DFT results

formula, symmetry, case, method, result, measured
Sn2TiSiO8, Cmm2, -, SevenNet-0 (machine-learned potential), minimum optical phonon frequency ω_min at the Γ point (imaginary modes negative) 127.8 1/cm, -
C2Si, P3m1, ε_biax = -3.6% in the (0001) plane, PBE, minimum optical phonon frequency ω_min at the Γ point (imaginary modes negative) 224.7 1/cm; average high-frequency dielectric constant 7.004; mean long-wavelength refractive index 2.647; birefringence Δn (n_e − n_o) 0.042, -
FeCo2Pd, Pmmm, -, EAM (force field), minimum optical phonon frequency ω_min at the Γ point (imaginary modes negative) 104.7 1/cm, -
B1 strontium sulfide, -, +2% uniaxial deformation along [001], PBEsol+D3(BJ), minimum optical phonon frequency ω_min at the Γ point (imaginary modes negative) 169.1 1/cm, -
Pb3ZnTe4, Cmmm, -, PET-MAD-S 1.6 (machine-learned potential), minimum optical phonon frequency ω_min at the Γ point (imaginary modes negative) -58.13 1/cm, -
Rh2Cu3Al3, P-6m2, -, SevenNet-l3i5 (machine-learned potential), minimum optical phonon frequency ω_min at the Γ point (imaginary modes negative) -52.92 1/cm, -
Pt2NCl, P-4m2, -, PET-OMat-S (machine-learned potential), minimum optical phonon frequency ω_min at the Γ point (imaginary modes negative) 100.1 1/cm, -
ZrSiC2, P63mc, -, MACE-MPA-0 (machine-learned potential), minimum optical phonon frequency ω_min at the Γ point (imaginary modes negative) -55.17 1/cm, -
TiWAl2, Pmmm, -, EAM (force field), minimum optical phonon frequency ω_min at the Γ point (imaginary modes negative) -33.29 1/cm, -
In2AlSbAs2, P3m1, -, PET-OMat-S+D3(BJ) (machine-learned potential), minimum optical phonon frequency ω_min at the Γ point (imaginary modes negative) 35.97 1/cm, -
TiSiC2, P3m1, at 9 GPa, PBE, minimum optical phonon frequency ω_min at the Γ point (imaginary modes negative) 82.37 1/cm; average high-frequency dielectric constant 12.61; mean long-wavelength refractive index 3.550, -
InB2N3, Cmc21, ε_biax = -0.75% in the (100) plane, PET-OMAD-S (machine-learned potential), minimum optical phonon frequency ω_min at the Γ point (imaginary modes negative) 95.49 1/cm, -
Ga2TeSe, P-6m2, at p = 3 GPa, PET-OMat-S+D3(BJ) (machine-learned potential), minimum optical phonon frequency ω_min at the Γ point (imaginary modes negative) 28.84 1/cm, -
chalcopyrite lithium thioindate, I-42d, -, PBE, minimum optical phonon frequency ω_min at the Γ point (imaginary modes negative) 85.60 1/cm; average high-frequency dielectric constant 4.978; mean long-wavelength refractive index 2.231; birefringence Δn (n_e − n_o) 0.074, "LiInS2 (Pna21): refractive index = 2.0566 (at 10600 nm, middle principal value, 293 K)"
Cd3Hg3Zn2Se8, Cmm2, ε_biax = +1.6% in the (001) plane, PBEsol, minimum optical phonon frequency ω_min at the Γ point (imaginary modes negative) 22.84 1/cm, -
zinc chloride (ZnCl2), R-3m, -, rev-vdW-DF2, minimum optical phonon frequency ω_min at the Γ point (imaginary modes negative) 119.7 1/cm, -